{"compound": "Hf2SnC MAX phase", "method": "r2SCAN+rVV10", "energy of formation [eV per atom]": -0.87}
{"compound": "ScNi2(100) on a MgPd(100) substrate", "method": "r2SCAN+rVV10", "work of separation [J/m²]": 3.64, "shortest distance across [Å]": 2.48, "contact potential [eV]": -1.23}
{"compound": "α-W(100)/Ba3V2O8(01-12) interface", "method": "r2SCAN+rVV10 with HSE06 band edges", "remark": "this method failed a lab check: a barrier's change between two metals on one substrate", "electron barrier [eV]": 0.776, "hole barrier [eV]": 4.57}
{"compound": "InSb(111)A/CaMg2N2(0001) junction", "method": "r2SCAN+rVV10 with HSE06 band edges", "valence offset (film less substrate) [eV]": 0.877, "conduction offset (film less substrate) [eV]": -2.21}
{"compound": "Fe3Ca in contact with amorphous HfO2", "method": "r2SCAN with HSE06 band edges", "remark": "a learned potential made the glass; doubtful", "hole barrier [eV]": 4.51}
{"compound": "Ti2C", "space_group": "#136", "method": "r²SCAN", "bulk modulus [GPa]": 194}
{"compound": "CdZnTe2(100) [zincblende (110)] on a GaAs(110) substrate", "method": "r2SCAN+rVV10", "work of separation [J/m²]": 0.467, "shortest distance across [Å]": 2.41, "interface dipole [eV]": -0.0103}
{"compound": "Ta3AlC2(0001) on a Cu(110) substrate, lattice match 2", "method": "r2SCAN+rVV10", "work of separation [J/m²]": 4.09, "shortest distance across [Å]": 2.47, "contact potential [eV]": 0.552}
{"compound": "B20 CoSi", "space_group": "P213", "experiment": "bulk modulus = 207 GPa", "method": "r²SCAN", "bulk modulus [GPa]": 247}
{"compound": "P4/mmm NbRu(101) on Pnma BaSi2O5(100)", "method": "r2SCAN+rVV10", "remark": "this method failed a lab check: work of separation", "work of separation [J/m²]": 1.12}
{"compound": "TiB(001) on a Ru(10-10) substrate", "method": "r2SCAN+rVV10", "work of separation [J/m²]": 5.40, "shortest distance across [Å]": 2.12, "contact potential [eV]": -1.22}
{"compound": "CuGaS2(110) on a HfS3(001) substrate", "method": "r2SCAN+rVV10", "work of separation [J/m²]": 0.251, "shortest distance across [Å]": 2.35, "interface dipole [eV]": 0.525}
{"compound": "corundum-structured Al2O3(01−12) covered by Ru(0001)", "method": "r2SCAN+rVV10 with HSE06 band edges", "electron barrier [eV]": 4.19}
{"compound": "WO3(001) covered by Pd(111)", "method": "r2SCAN+rVV10", "remark": "this method failed a lab check: a work of adhesion's change between two substrates", "work of separation [J/m²]": 0.740, "work of adhesion (at most twice the metal's surface energy) [J/m²]": 0.745, "contact angle [degrees]": 127}
{"compound": "ZnF2(100)/Si(100) junction, lattice match 2", "method": "r2SCAN+rVV10 with HSE06 band edges", "valence offset (film less substrate) [eV]": -4.88, "conduction offset (film less substrate) [eV]": 0.157}
{"compound": "Si(100) on an AlInP2(112) [zincblende (110)] substrate, lattice match 4", "method": "r2SCAN+rVV10", "work of separation [J/m²]": 1.47, "shortest distance across [Å]": 2.24, "interface dipole [eV]": 0.0947}